Simulation summary

Formula & Symmetry & System & Functional & Result & experimental value \\
\hline
As3 Bi1 Ni4 & No. 25 & uniaxial strain ∥ [100]: -0.5% & PBE & V/N 15.9 Å³ per atom & - \\
CsO3Cl & P21/m & - & PBEsol & V/N 22.1 Å³ per atom & CsO3Cl (R3m): volume 19.67 Å³/atom (298 K, diffraction) \\
Ag3 Au1 Cu2 Sn2 & No. 38 & pressure: 10 GPa & PBE+D3 & DOS within ~0.2 eV of E$_F$ 0.254 states/eV per atom & - \\
ordered In$_{0.75}$Ga$_{0.25}$Se & No. 156 & - & r2SCAN+D4 & conduction-band effective mass 0.11 m0 & - \\